First-principles data

CdMg4S2Se3 (space group R3m) was studied in PET-OMAD-S (machine-learned potential), where its volume equals 25 Å³ per atom. Within PBEsol, MoRu3RhAl3 (space group Amm2) is found to have a volume of 14 Å³ per atom. Within HSE06, Ti2ZnSn (space group P4/mmm, tetragonal) is found to have a volume of 17 Å³ per atom. CrB-type ScSi (space group Cmcm, orthorhombic) (uniaxially strained by -2% along [010]) was studied in HSE06, where its volume equals 18 Å³ per atom. Within PET-MAD-S 1.6 (machine-learned potential), B2NP (space group I-42d, tetragonal) (at 1.5 gigapascals) is found to have a volume of 9 Å³ per atom. fergusonite LuNbO4 (space group C2/c, monoclinic) was studied in MACE-MPA-0+D3(BJ) (machine-learned potential), where its volume equals 12 Å³ per atom. Within PBEsol, RbMoSO6 (space group P312, trigonal) (remark: doubtful) is found to have a volume of 15 Å³ per atom. Within AM05, Nb3In (space group Pm-3n, cubic) (at 12 gigapascals) is found to have a volume of 17 Å³ per atom. In the lab, Nb3In (Pm-3n) at ambient pressure shows a volume of 18.64 Å³/atom (diffraction). Within r²SCAN+SOC, Sc2Co3Ga (space group R-3m, rhombohedral) is found to have a volume of 14 Å³ per atom. LaInTe2 (space group R3m, rhombohedral) was studied in r2SCAN, where its volume equals 38 Å³ per atom. Cu2ZnSiS2Te2 (space group C2, monoclinic) was studied in HSE06, where its volume equals 22 Å³ per atom. Within AM05, PdGeTe (space group F-43m) is found to have a volume of 22 Å³ per atom. Sc2CS (space group P63/mmc) was studied in PBEsol, where its volume equals 15 Å³ per atom. Within SevenNet-l3i5 (machine-learned potential), In7N2P5 (space group R3m, rhombohedral) is found to have a volume of 23 Å³ per atom. Within PET-OMAD-S (machine-learned potential), SrPdO3 (space group C2/m, monoclinic) (+2% biaxial strain parallel to (010)) is found to have a volume of 14 Å³ per atom. Sc3C2 (space group P-3m1) (at 5 GPa) was studied in MACE-MPA-0 (machine-learned potential), where its volume equals 15 Å³ per atom.